DFT results

* CoNiCu (Imm2, No. 44), (010) surface plane, 3.6 Å film: GGA-PBE net moment 0.84 μB per atom
* CsCdBr3 (P63/mmc), In substituting for Cd, 1 in 6: GGA-PBEsol substitution energy 0.82 eV
* β-magnesium chloride, ultrathin sheet, 4 layers: HSE06@PBE calculated band gap 7.03 eV [experiment: bulk MgCl2 (R-3m): band gap 9.2 eV]
* GaB$_2$Al$_3$N$_6$ (P31m, No. 157): GGA-PBEsol lattice constant a 5.094 Å, lattice constant c 4.766 Å
* MnCoSi (Pnma, No. 62): GGA-PBEsol lattice constant a 5.612 Å, lattice constant b 3.603 Å, lattice constant c 6.783 Å, density 6.875 g/cm³, mean distance to the nearest neighbour 2.310 Å, shortest distance between two atoms 2.231 Å [experiment: a = 5.863, b = 3.689, c = 6.859 Å (polycrystal, 295 K, X-ray diffraction, on the paper's own axes)]
* α-lead(II) oxide (P4/nmm, No. 129), ultrathin sheet, 2 layers: rev-vdW-DF2 cleavage energy 0.29 J/m²
* CdZnSSe (Pmc21), (010) surface, 14.1 Å film: HSE06@PBE calculated smallest direct gap 2.266 eV [experiment: Cd0.5Zn0.5S0.5Se0.5 (wurtzite, P63mc): band gap 2.43 eV (film, 300 K, optical transmission)]
* GaAl3PAs3 (Cm), (010) surface, 8.0 Å film: r²SCAN electron affinity 4.15 eV
* CoNbO$_4$ (C2/m, No. 12), (100) surface plane, 5.8 Å film: GGA-PBEsol (remark: doubtful) calculated smallest direct gap 0.296 eV
* ScGa$_2$Al$_3$N$_6$ (C2/m, No. 12): GGA-PBEsol volume 9.2 Å³ per atom
* Hf$_2$P$_2$S (P$\bar{3}$m1, No. 164), (10$\bar{1}$1) surface plane, 6.2 Å film: WC ionization potential 3.80 eV
* MgCdZn$_2$O$_4$ (Amm2, No. 38), (010) surface plane, 7.9 Å film: GGA-PBEsol electron affinity 5.58 eV